Simulation summary

| crystal | space group | method | result | measured |
|---|---|---|---|---|
| LuCoC2 | Amm2, No. 38 | DFT-PBEsol | lattice constant a 3.395 Å; lattice constant b 4.443 Å; lattice constant c 5.860 Å | a = 3.423, b = 4.489, c = 5.992 Å (orthorhombic CeNiC2-type, 298 K, Amm2 setting, single crystal XRD, on the paper's own axes) |
| LuCd4O(BO3)3 | Cm, No. 8 | HSEsol | lattice constant a 7.844 Å; lattice constant b 15.582 Å; lattice constant c 3.422 Å; cell angle β 99.71 degrees | - |